{"compound": "BiZn2VO6", "space_group": "P-1", "method": "Boltzmann equation in the hybrid HSE06", "off-diagonal fraction κOD/κL at 300 K from phonon Boltzmann transport at the HSE06 level [%]": 22.98, "ratio of the largest to the smallest principal lattice thermal conductivity at 300 K calculated with the HSE06 hybrid functional": 1.62, "κL along the lowest-κL direction (HSE06, 300 K) [W/(m·K)]": 1.18, "mean phonon Γ/ω (HSE06, 300 K) [%]": 4.5, "average lattice thermal conductivity at 300 K from the Boltzmann transport equation (HSE06) [W/(m·K)]": 1.61}
{"compound": "ZnTiN2", "space_group": "Pna21", "method": "Boltzmann equation in the hybrid HSE06", "off-diagonal fraction κOD/κL at 300 K from phonon Boltzmann transport at the HSE06 level [%]": 0.92, "highest-to-lowest directional ratio of lattice thermal conductivity κl at 300 K obtained by solving the BTE with HSE06": 1.03, "HSE06 Boltzmann-transport lattice thermal conductivity κl along the poorest-conducting direction at 300 K [W/(m·K)]": 24.58, "average phonon broadening relative to mode frequency at 300 K from the BTE with the HSE06 hybrid functional [%]": 1.21, "HSE06 lattice thermal conductivity κ_lat at 300 K, averaged over x, y and z [W/(m·K)]": 24.9}
{"compound": "CuCdAlTe₃ (copper cadmium aluminum telluride)", "space_group": "#8", "method": "Boltzmann equation in the hybrid HSE06", "off-diagonal fraction κOD/κL at 300 K from phonon Boltzmann transport at the HSE06 level [%]": 1.05, "ratio of the largest to the smallest principal lattice thermal conductivity at 300 K calculated with the HSE06 hybrid functional": 1.22, "κL along the lowest-κL direction (HSE06, 300 K) [W/(m·K)]": 4.76, "mean phonon Γ/ω (HSE06, 300 K) [%]": 1.5, "average lattice thermal conductivity at 300 K from the Boltzmann transport equation (HSE06) [W/(m·K)]": 5.15}
{"compound": "Sr3Ga2O6", "space_group": "I4/mmm", "method": "Boltzmann equation in the hybrid HSE06", "off-diagonal fraction κOD/κL at 300 K from phonon Boltzmann transport at the HSE06 level [%]": 10.74, "highest-to-lowest directional ratio of lattice thermal conductivity κl at 300 K obtained by solving the BTE with HSE06": 1.45, "HSE06 Boltzmann-transport lattice thermal conductivity κl along the poorest-conducting direction at 300 K [W/(m·K)]": 3.88, "average phonon broadening relative to mode frequency at 300 K from the BTE with the HSE06 hybrid functional [%]": 3.32, "average lattice thermal conductivity at 300 K from the Boltzmann transport equation (HSE06) [W/(m·K)]": 5.04, "average lattice thermal conductivity at 300 K for a grain size of 20 nm (HSE06) [W/(m·K)]": 3.01}
{"compound": "ordered MgSe₀.₂S₀.₈", "space_group": "#139", "method": "Boltzmann equation in the hybrid HSE06", "off-diagonal fraction κOD/κL at 300 K from phonon Boltzmann transport at the HSE06 level [%]": 7.00, "highest-to-lowest directional ratio of lattice thermal conductivity κl at 300 K obtained by solving the BTE with HSE06": 1.48, "HSE06 Boltzmann-transport lattice thermal conductivity κl along the poorest-conducting direction at 300 K [W/(m·K)]": 5.34, "average phonon broadening relative to mode frequency at 300 K from the BTE with the HSE06 hybrid functional [%]": 2.40, "HSE06 lattice thermal conductivity κ_lat at 300 K, averaged over x, y and z [W/(m·K)]": 7.03}
{"compound": "Ca2FeAlO5", "space_group": "Ima2", "method": "Boltzmann equation in the hybrid HSE06", "off-diagonal fraction κOD/κL at 300 K from phonon Boltzmann transport at the HSE06 level [%]": 34.55, "average phonon broadening relative to mode frequency at 300 K from the BTE with the HSE06 hybrid functional [%]": 5.26}
{"compound": "SrV₂O₅ (strontium vanadium oxide)", "space_group": "#59", "method": "Boltzmann equation in the hybrid HSE06", "off-diagonal fraction κOD/κL at 300 K from phonon Boltzmann transport at the HSE06 level [%]": 4.14, "average phonon broadening relative to mode frequency at 300 K from the BTE with the HSE06 hybrid functional [%]": 1.67}
{"compound": "Cd₂GeO₄", "space_group": "#74", "method": "Boltzmann equation in the hybrid HSE06", "off-diagonal fraction κOD/κL at 300 K from phonon Boltzmann transport at the HSE06 level [%]": 8.00, "highest-to-lowest directional ratio of lattice thermal conductivity κl at 300 K obtained by solving the BTE with HSE06": 1.23, "HSE06 Boltzmann-transport lattice thermal conductivity κl along the poorest-conducting direction at 300 K [W/(m·K)]": 5.30, "average phonon broadening relative to mode frequency at 300 K from the BTE with the HSE06 hybrid functional [%]": 3.50, "average lattice thermal conductivity at 300 K from the Boltzmann transport equation (HSE06) [W/(m·K)]": 5.89, "average lattice thermal conductivity at 300 K for a grain size of 20 nm (HSE06) [W/(m·K)]": 2.5}
{"compound": "pseudobrookite-type TiAl₂O₅", "method": "Boltzmann equation in the hybrid HSE06", "off-diagonal fraction κOD/κL at 300 K from phonon Boltzmann transport at the HSE06 level [%]": 7.72, "ratio of the largest to the smallest principal lattice thermal conductivity at 300 K calculated with the HSE06 hybrid functional": 1.22, "mean phonon Γ/ω (HSE06, 300 K) [%]": 2.8, "average lattice thermal conductivity at 300 K from the Boltzmann transport equation (HSE06) [W/(m·K)]": 11.43, "measured": "thermal conductivity 2 W/(m K)"}
{"compound": "RbVH₂P₂O₆", "space_group": "#36", "method": "Boltzmann equation in the hybrid HSE06", "off-diagonal fraction κOD/κL at 300 K from phonon Boltzmann transport at the HSE06 level [%]": 18.95, "average phonon broadening relative to mode frequency at 300 K from the BTE with the HSE06 hybrid functional [%]": 4.10}
{"compound": "YSc₂N₃ (yttrium scandium nitride)", "space_group": "#164", "method": "Boltzmann equation in the hybrid HSE06", "off-diagonal fraction κOD/κL at 300 K from phonon Boltzmann transport at the HSE06 level [%]": 2.70, "highest-to-lowest directional ratio of lattice thermal conductivity κl at 300 K obtained by solving the BTE with HSE06": 1.11, "HSE06 Boltzmann-transport lattice thermal conductivity κl along the poorest-conducting direction at 300 K [W/(m·K)]": 15.06, "mean phonon Γ/ω (HSE06, 300 K) [%]": 1.7, "average lattice thermal conductivity at 300 K from the Boltzmann transport equation (HSE06) [W/(m·K)]": 16.20}
{"compound": "BeLi₂SiS₄", "space_group": "#82", "method": "Boltzmann equation in the hybrid HSE06", "off-diagonal fraction κOD/κL at 300 K from phonon Boltzmann transport at the HSE06 level [%]": 0.80, "highest-to-lowest directional ratio of lattice thermal conductivity κl at 300 K obtained by solving the BTE with HSE06": 1.08, "HSE06 Boltzmann-transport lattice thermal conductivity κl along the poorest-conducting direction at 300 K [W/(m·K)]": 15.53, "average phonon broadening relative to mode frequency at 300 K from the BTE with the HSE06 hybrid functional [%]": 0.93, "HSE06 lattice thermal conductivity κ_lat at 300 K, averaged over x, y and z [W/(m·K)]": 16.0}
{"compound": "SnAgON", "space_group": "#26", "method": "Boltzmann equation in the hybrid HSE06", "off-diagonal fraction κOD/κL at 300 K from phonon Boltzmann transport at the HSE06 level [%]": 2.00, "highest-to-lowest directional ratio of lattice thermal conductivity κl at 300 K obtained by solving the BTE with HSE06": 1.78, "HSE06 Boltzmann-transport lattice thermal conductivity κl along the poorest-conducting direction at 300 K [W/(m·K)]": 4.88, "average phonon broadening relative to mode frequency at 300 K from the BTE with the HSE06 hybrid functional [%]": 2.17, "HSE06 lattice thermal conductivity κ_lat at 300 K, averaged over x, y and z [W/(m·K)]": 7.2}
{"compound": "rhombohedral BiAlO3", "space_group": "R3c", "method": "Boltzmann equation in the hybrid HSE06", "off-diagonal fraction κOD/κL at 300 K from phonon Boltzmann transport at the HSE06 level [%]": 13.00, "highest-to-lowest directional ratio of lattice thermal conductivity κl at 300 K obtained by solving the BTE with HSE06": 1.03, "HSE06 Boltzmann-transport lattice thermal conductivity κl along the poorest-conducting direction at 300 K [W/(m·K)]": 4.31, "average phonon broadening relative to mode frequency at 300 K from the BTE with the HSE06 hybrid functional [%]": 4.00, "HSE06 lattice thermal conductivity κ_lat at 300 K, averaged over x, y and z [W/(m·K)]": 4.36}
{"compound": "PbCuF₆ (lead copper fluoride)", "space_group": "#2", "method": "Boltzmann equation in the hybrid HSE06", "off-diagonal fraction κOD/κL at 300 K from phonon Boltzmann transport at the HSE06 level [%]": 11.19, "mean phonon Γ/ω (HSE06, 300 K) [%]": 5.1}
{"compound": "MgB2O4", "space_group": "C2/c", "method": "Boltzmann equation in the hybrid HSE06", "off-diagonal fraction κOD/κL at 300 K from phonon Boltzmann transport at the HSE06 level [%]": 2.64, "highest-to-lowest directional ratio of lattice thermal conductivity κl at 300 K obtained by solving the BTE with HSE06": 2.52, "HSE06 Boltzmann-transport lattice thermal conductivity κl along the poorest-conducting direction at 300 K [W/(m·K)]": 11.32, "average phonon broadening relative to mode frequency at 300 K from the BTE with the HSE06 hybrid functional [%]": 0.95, "HSE06 lattice thermal conductivity κ_lat at 300 K, averaged over x, y and z [W/(m·K)]": 19.3}
{"compound": "Ag2ZrTe3", "space_group": "C2/m", "method": "Boltzmann equation in the hybrid HSE06", "off-diagonal fraction κOD/κL at 300 K from phonon Boltzmann transport at the HSE06 level [%]": 12.53, "highest-to-lowest directional ratio of lattice thermal conductivity κl at 300 K obtained by solving the BTE with HSE06": 1.93, "HSE06 Boltzmann-transport lattice thermal conductivity κl along the poorest-conducting direction at 300 K [W/(m·K)]": 0.59, "average phonon broadening relative to mode frequency at 300 K from the BTE with the HSE06 hybrid functional [%]": 5.12, "HSE06 lattice thermal conductivity κ_lat at 300 K, averaged over x, y and z [W/(m·K)]": 0.90}
{"compound": "LaSnF₇ (lanthanum tin fluoride)", "space_group": "#14", "method": "Boltzmann equation in the hybrid HSE06", "off-diagonal fraction κOD/κL at 300 K from phonon Boltzmann transport at the HSE06 level [%]": 23.21, "highest-to-lowest directional ratio of lattice thermal conductivity κl at 300 K obtained by solving the BTE with HSE06": 1.17, "HSE06 Boltzmann-transport lattice thermal conductivity κl along the poorest-conducting direction at 300 K [W/(m·K)]": 1.61, "average phonon broadening relative to mode frequency at 300 K from the BTE with the HSE06 hybrid functional [%]": 3.58, "HSE06 lattice thermal conductivity κ_lat at 300 K, averaged over x, y and z [W/(m·K)]": 1.78}
{"compound": "SnMg₂GeN₄", "space_group": "#31", "method": "Boltzmann equation in the hybrid HSE06", "off-diagonal fraction κOD/κL at 300 K from phonon Boltzmann transport at the HSE06 level [%]": 0.33, "highest-to-lowest directional ratio of lattice thermal conductivity κl at 300 K obtained by solving the BTE with HSE06": 1.40, "HSE06 Boltzmann-transport lattice thermal conductivity κl along the poorest-conducting direction at 300 K [W/(m·K)]": 43.55, "average phonon broadening relative to mode frequency at 300 K from the BTE with the HSE06 hybrid functional [%]": 0.39, "average lattice thermal conductivity at 300 K from the Boltzmann transport equation (HSE06) [W/(m·K)]": 53.48, "average lattice thermal conductivity at 300 K for a grain size of 20 nm (HSE06) [W/(m·K)]": 7.37}
{"compound": "pseudobrookite Ti₂MgO₅", "method": "Boltzmann equation in the hybrid HSE06", "off-diagonal fraction κOD/κL at 300 K from phonon Boltzmann transport at the HSE06 level [%]": 8.00, "highest-to-lowest directional ratio of lattice thermal conductivity κl at 300 K obtained by solving the BTE with HSE06": 1.20, "κL along the lowest-κL direction (HSE06, 300 K) [W/(m·K)]": 9.10, "average phonon broadening relative to mode frequency at 300 K from the BTE with the HSE06 hybrid functional [%]": 2.90, "average lattice thermal conductivity at 300 K from the Boltzmann transport equation (HSE06) [W/(m·K)]": 9.93}
{"compound": "MoO2", "space_group": "Pnma", "method": "Boltzmann equation in the hybrid HSE06", "off-diagonal fraction κOD/κL at 300 K from phonon Boltzmann transport at the HSE06 level [%]": 1.83, "highest-to-lowest directional ratio of lattice thermal conductivity κl at 300 K obtained by solving the BTE with HSE06": 1.63, "HSE06 Boltzmann-transport lattice thermal conductivity κl along the poorest-conducting direction at 300 K [W/(m·K)]": 16.82, "mean phonon Γ/ω (HSE06, 300 K) [%]": 0.6, "HSE06 lattice thermal conductivity κ_lat at 300 K, averaged over x, y and z [W/(m·K)]": 22.29}
{"compound": "hexagonal La2O3", "space_group": "P-3m1", "method": "Boltzmann equation in the hybrid HSE06", "off-diagonal fraction κOD/κL at 300 K from phonon Boltzmann transport at the HSE06 level [%]": 9.07, "ratio of the largest to the smallest principal lattice thermal conductivity at 300 K calculated with the HSE06 hybrid functional": 1.06, "κL along the lowest-κL direction (HSE06, 300 K) [W/(m·K)]": 3.26, "mean phonon Γ/ω (HSE06, 300 K) [%]": 4.7, "average lattice thermal conductivity at 300 K from the Boltzmann transport equation (HSE06) [W/(m·K)]": 3.38}
{"compound": "rhombohedral LaAlO3", "space_group": "R-3c", "method": "Boltzmann equation in the hybrid HSE06", "off-diagonal fraction κOD/κL at 300 K from phonon Boltzmann transport at the HSE06 level [%]": 8.27, "highest-to-lowest directional ratio of lattice thermal conductivity κl at 300 K obtained by solving the BTE with HSE06": 1.29, "HSE06 Boltzmann-transport lattice thermal conductivity κl along the poorest-conducting direction at 300 K [W/(m·K)]": 8.05, "average phonon broadening relative to mode frequency at 300 K from the BTE with the HSE06 hybrid functional [%]": 2.18, "HSE06 lattice thermal conductivity κ_lat at 300 K, averaged over x, y and z [W/(m·K)]": 8.83, "measured": "thermal conductivity 9 W/(m K) (295 K)"}
{"compound": "PbGd₂Se₄ (lead gadolinium selenide)", "space_group": "#10", "method": "Boltzmann equation in the hybrid HSE06", "off-diagonal fraction κOD/κL at 300 K from phonon Boltzmann transport at the HSE06 level [%]": 11.21, "average phonon broadening relative to mode frequency at 300 K from the BTE with the HSE06 hybrid functional [%]": 3.15}
{"compound": "Ca4ZrO6", "space_group": "R-3c", "method": "Boltzmann equation in the hybrid HSE06", "off-diagonal fraction κOD/κL at 300 K from phonon Boltzmann transport at the HSE06 level [%]": 40.06, "ratio of the largest to the smallest principal lattice thermal conductivity at 300 K calculated with the HSE06 hybrid functional": 1.88, "κL along the lowest-κL direction (HSE06, 300 K) [W/(m·K)]": 1.56, "mean phonon Γ/ω (HSE06, 300 K) [%]": 6.4, "average lattice thermal conductivity at 300 K from the Boltzmann transport equation (HSE06) [W/(m·K)]": 2.02}
{"compound": "chalcopyrite BeSnAs2", "space_group": "I-42d", "method": "Boltzmann equation in the hybrid HSE06", "off-diagonal fraction κOD/κL at 300 K from phonon Boltzmann transport at the HSE06 level [%]": 0.00, "highest-to-lowest directional ratio of lattice thermal conductivity κl at 300 K obtained by solving the BTE with HSE06": 1.13, "HSE06 Boltzmann-transport lattice thermal conductivity κl along the poorest-conducting direction at 300 K [W/(m·K)]": 24.99, "average phonon broadening relative to mode frequency at 300 K from the BTE with the HSE06 hybrid functional [%]": 0.30, "HSE06 lattice thermal conductivity κ_lat at 300 K, averaged over x, y and z [W/(m·K)]": 27.2}
{"compound": "Ca₂Zr₃O₈ (calcium zirconium oxide)", "space_group": "#12", "method": "Boltzmann equation in the hybrid HSE06", "off-diagonal fraction κOD/κL at 300 K from phonon Boltzmann transport at the HSE06 level [%]": 6.25, "highest-to-lowest directional ratio of lattice thermal conductivity κl at 300 K obtained by solving the BTE with HSE06": 1.67, "κL along the lowest-κL direction (HSE06, 300 K) [W/(m·K)]": 4.45, "average phonon broadening relative to mode frequency at 300 K from the BTE with the HSE06 hybrid functional [%]": 2.08, "average lattice thermal conductivity at 300 K from the Boltzmann transport equation (HSE06) [W/(m·K)]": 6.22}
{"compound": "Cs₂ZnSnTe₄ (cesium zinc tin telluride)", "space_group": "#121", "method": "Boltzmann equation in the hybrid HSE06", "off-diagonal fraction κOD/κL at 300 K from phonon Boltzmann transport at the HSE06 level [%]": 10.71, "highest-to-lowest directional ratio of lattice thermal conductivity κl at 300 K obtained by solving the BTE with HSE06": 3.99, "HSE06 Boltzmann-transport lattice thermal conductivity κl along the poorest-conducting direction at 300 K [W/(m·K)]": 0.38, "average phonon broadening relative to mode frequency at 300 K from the BTE with the HSE06 hybrid functional [%]": 3.93, "average lattice thermal conductivity at 300 K from the Boltzmann transport equation (HSE06) [W/(m·K)]": 0.75, "average lattice thermal conductivity at 300 K for a grain size of 20 nm (HSE06) [W/(m·K)]": 0.506}
{"compound": "Ag2InGaO4", "space_group": "P-3m1", "method": "Boltzmann equation in the hybrid HSE06", "off-diagonal fraction κOD/κL at 300 K from phonon Boltzmann transport at the HSE06 level [%]": 3.00, "highest-to-lowest directional ratio of lattice thermal conductivity κl at 300 K obtained by solving the BTE with HSE06": 1.63, "HSE06 Boltzmann-transport lattice thermal conductivity κl along the poorest-conducting direction at 300 K [W/(m·K)]": 10.10, "mean phonon Γ/ω (HSE06, 300 K) [%]": 2.5, "HSE06 lattice thermal conductivity κ_lat at 300 K, averaged over x, y and z [W/(m·K)]": 12.21}
{"compound": "CaMg₂Bi₂ intermetallic", "space_group": "#164", "method": "Boltzmann equation in the hybrid HSE06", "off-diagonal fraction κOD/κL at 300 K from phonon Boltzmann transport at the HSE06 level [%]": 1.24, "ratio of the largest to the smallest principal lattice thermal conductivity at 300 K calculated with the HSE06 hybrid functional": 1.06, "κL along the lowest-κL direction (HSE06, 300 K) [W/(m·K)]": 4.34, "mean phonon Γ/ω (HSE06, 300 K) [%]": 1.6, "average lattice thermal conductivity at 300 K from the Boltzmann transport equation (HSE06) [W/(m·K)]": 4.42, "measured": "thermal conductivity 2.91 W/(m K) (polycrystal, 295 K, less the electrons' part, measured total less Wiedemann-Franz electronic part)"}
{"compound": "cubic GaP", "method": "Boltzmann equation in the hybrid HSE06", "off-diagonal fraction κOD/κL at 300 K from phonon Boltzmann transport at the HSE06 level [%]": 0.38, "highest-to-lowest directional ratio of lattice thermal conductivity κl at 300 K obtained by solving the BTE with HSE06": 1.00, "HSE06 Boltzmann-transport lattice thermal conductivity κl along the poorest-conducting direction at 300 K [W/(m·K)]": 106.38, "mean phonon Γ/ω (HSE06, 300 K) [%]": 0.6, "HSE06 lattice thermal conductivity κ_lat at 300 K, averaged over x, y and z [W/(m·K)]": 106.38, "measured": "thermal conductivity 77 W/(m K) (zincblende, 298 K)"}
{"compound": "ZnCaSi₃O₈", "space_group": "#2", "method": "Boltzmann equation in the hybrid HSE06", "off-diagonal fraction κOD/κL at 300 K from phonon Boltzmann transport at the HSE06 level [%]": 13.95, "highest-to-lowest directional ratio of lattice thermal conductivity κl at 300 K obtained by solving the BTE with HSE06": 1.60, "κL along the lowest-κL direction (HSE06, 300 K) [W/(m·K)]": 2.60, "average phonon broadening relative to mode frequency at 300 K from the BTE with the HSE06 hybrid functional [%]": 2.60, "average lattice thermal conductivity at 300 K from the Boltzmann transport equation (HSE06) [W/(m·K)]": 3.33}